Computed values

Task: estimate the mTASK result for a neutral titanium-site vacancy in Na2TiGeO5 (P4/nmm, no. 129) (supercell of 36 atoms) (remark: doubtful: differences from other cells or methods may come from unequal k-meshes, smearings or other settings).
Answer: largest single-site spin moment (m_max) 1.529 μB

Task: estimate the HSE06 hybrid DFT result for chromium substituting for cobalt (site 2 of 2) in Co2B2O5 (P-1, no. 2) (1/8 substitution) (remark: doubtful: two programs disagree under PBEsol).
Answer: largest single-site spin moment (m_max) 2.695 μB

Task: estimate the mBEEF result for rhenium substituting for tin in alpha-PbO2-type SnO2 (Pbcn, no. 60) (1/8 substitution) (remark: doubtful: differences from other cells or methods may come from unequal k-meshes, smearings or other settings).
Answer: largest single-site spin moment (m_max) 2.419 μB

Task: estimate the r2SCAN meta-GGA result for carbon substituting for arsenic in Sr2CaNAs (Imma, no. 74) (1/6 substitution) (remark: doubtful).
Answer: largest single-site spin moment (m_max) 0.738 μB

Task: estimate the r2SCAN meta-GGA result for 1T-Li2NiO2.
Answer: largest single-site spin moment (m_max) 1.625 μB

Q: What does r2SCAN meta-GGA give for Sc2CrSbO8 (Cmmm, no. 65)?
A: The largest single-site spin moment (m_max) is 1.059 μB.

Task: estimate the HSE06 hybrid DFT result for MnFe3PdNi (Pm, no. 6) (remark: doubtful: a reported test of magnetic order or of stability may not show what is said of it).
Answer: largest single-site spin moment (m_max) 3.943 μB

Task: estimate the HSE06 hybrid DFT result for beta-Mn-type Mo3Co2N.
Answer: largest single-site spin moment (m_max) 1.985 μB

Q: What does GGA-PBEsol give for CmPd3 (Pm-3m, no. 221)?
A: The largest single-site spin moment (m_max) is 6.611 μB.

Task: estimate the HSE06 hybrid DFT result for lead substituting for silver in a sheet of Ag2HfCl6 (1/8 substitution).
Answer: largest single-site spin moment (m_max) 0.160 μB

Task: estimate the GGA-PBEsol result for a (10-10)-oriented Cs2SrMnBr6 surface (P-3m1, no. 164) (20.0 Å thick film).
Answer: largest single-site spin moment (m_max) 4.475 μB

Q: What does HSEsol give for a (10-10)-oriented CsNiI3 surface (P63/mmc, no. 194) (20.5 Å thick film) (remark: not the ground state)?
A: The largest single-site spin moment (m_max) is 1.545 μB.

Q: What does MS-B86bl give for U2O2Te (I4/mmm, no. 139)?
A: The largest single-site spin moment (m_max) is 2.688 μB.

Task: estimate the GGA-PBEsol result for a (11-20)-oriented Eu2PBr surface (R-3m, no. 166) (4.2 Å thick film).
Answer: largest single-site spin moment (m_max) 6.805 μB

Task: estimate the HSE06 hybrid DFT result for VPt3Se6Te2 (P-3m1, no. 164).
Answer: largest single-site spin moment (m_max) 1.923 μB

Q: What does PBEsol+SOC give for ScZnCrO4 (Imma, no. 74)?
A: The largest single-site spin moment (m_max) is 2.688 μB and the maximum magnitude of the site-projected orbital moment is 0.034 μB.

Task: estimate the GGA-PBEsol result for Cu10In5B5AsS19 (P1, no. 1) (remark: doubtful: the moment doesn't fit the electron count, so bands are partly filled on this k-mesh).
Answer: largest single-site spin moment (m_max) 0.101 μB

Task: estimate the HSE06 hybrid DFT result for the (11-20) surface of SrRuNiO6 (P312) (10.0 Å film).
Answer: largest single-site spin moment (m_max) 1.109 μB

Task: estimate the r2SCAN+D3(BJ) result for arsenic substituting for selenium (site 3 of 10) in a sheet of Hf2Sn2PtSe10 (x_As = 5%).
Answer: largest single-site spin moment (m_max) 0.214 μB

Task: estimate the HSE06 hybrid DFT result for a (001)-oriented FeVO4-IV surface (9.5 Å thick film) (remark: not the ground state).
Answer: largest single-site spin moment (m_max) 4.049 μB

Q: What does GGA-PBEsol give for a (110)-oriented TiMnRhGe surface (F-43m, no. 216) (8.4 Å thick film)?
A: The largest single-site spin moment (m_max) is 2.744 μB.

Task: estimate the r2SCAN meta-GGA result for a neutral tantalum-site vacancy in TaPO5 (P4/nmm, no. 129) (supercell of 28 atoms) (remark: doubtful: differences from other cells or methods may come from unequal k-meshes, smearings or other settings).
Answer: largest single-site spin moment (m_max) 1.843 μB

Task: estimate the r2SCAN+rVV10 result for Mg3MnN3 (Cmcm, no. 63).
Answer: largest single-site spin moment (m_max) 1.712 μB

Task: estimate the LDA+U result for ilmenite NiTiO3 (R-3, no. 148) (remark: not the ground state).
Answer: largest single-site spin moment (m_max) 1.652 μB
In the lab, it shows an ordered moment of 2.25 μB (for Ni).

Task: estimate the r2SCAN meta-GGA result for Fe2P2O7 (P21/c, no. 14).
Answer: largest single-site spin moment (m_max) 3.514 μB

Q: What does HSE06 hybrid DFT give for a neutral native nitrogen interstitial in KH2N (P21212, no. 18) (supercell of 32 atoms) (remark: doubtful: the result may have an error that comes from the set-up or the analysis)?
A: The largest single-site spin moment (m_max) is 0.170 μB.

Task: estimate the r2SCAN+rVV10 result for BaTaRhO6 (P312).
Answer: largest single-site spin moment (m_max) 1.002 μB

Task: estimate the GGA-PBEsol result for CsScMnBr6 (P312, no. 149).
Answer: largest single-site spin moment (m_max) 4.462 μB

Task: estimate the r2SCAN+rVV10 result for the (10-11) surface of SrMn2F6 (P-31m) (14.0 Å film) (remark: doubtful: the result may have an error that comes from the set-up or the analysis).
Answer: largest single-site spin moment (m_max) 4.436 μB

Task: estimate the optB88-vdW result for a (100)-oriented InMnF3 surface (Ama2, no. 40) (8.1 Å thick film) (remark: not the ground state).
Answer: largest single-site spin moment (m_max) 4.595 μB

Task: estimate the LDA+U result for PuOF (P4/nmm).
Answer: largest single-site spin moment (m_max) 4.344 μB

Task: estimate the r2SCAN+D3(BJ) result for a neutral nitrogen-site vacancy (site 1 of 2) in Al2NP (P3m1, no. 156) (supercell of 32 atoms).
Answer: largest single-site spin moment (m_max) 0.053 μB